Computed values

At the GGA-PBEsol level, AuTe2I (#51) (+1.5% shear deformation between [010] and [100]) shows a calculated band-gap energy of 0.0 eV.
At the B3LYP level, InS (#194) (in the InSe lattice) shows a calculated band-gap energy of 1.5 eV. When unstrained InS (orthorhombic, Pnnm) is measured, the band gap is 2.11 eV (single crystal, 10 K, optical absorption).
According to r²SCAN, Sc6Y2CN (#225) (in the Sc6In2CN lattice) has a calculated band-gap energy of 0.0 eV.
At the HSE06@PBE level, 3C-SiC (-2.4% axial strain in the [001] direction) shows a calculated band-gap energy of 1.9 eV. When unstrained SiC (3C, F-43m) is measured, the band gap is 2.2 eV (bulk).
According to rev-vdW-DF2, ScGe2SbTe5 (#156) (-0.5% axial strain in the [11-20] direction) has a calculated band-gap energy of 0.4 eV.
At the GGA-PBEsol level, RuCoNi (P3m1) (+3% biaxial strain in the (0001) plane) shows a calculated band-gap energy of 0.0 eV.
According to PBE+D3(BJ), VPt2Se4Te2 (C2/m) (+1.6% uniaxial strain along [010]) has a calculated band-gap energy of 0.0 eV.
At the LDA level, B20 CoSi (P213) (+1.5% biaxial strain in the (111) plane) shows a calculated band-gap energy of 0.0 eV.
According to PBE0@PBE, WMo3Se8 (#187) has a calculated band-gap energy of 2.0 eV.
At the HSE06@PBE level, Ga2AlAs3 (P63mc) shows a calculated band-gap energy of 1.2 eV.
According to HSE06@PBE, orthorhombic ZnGeN2 (Pna21) has a calculated band-gap energy of 3.3 eV. As measured, it has a band gap of 3.2 eV.
According to HSE06@PBE, Sn2Ge3SiN8 (#8) (+1.5% equibiaxial strain in (001)) has a calculated band-gap energy of 2.2 eV.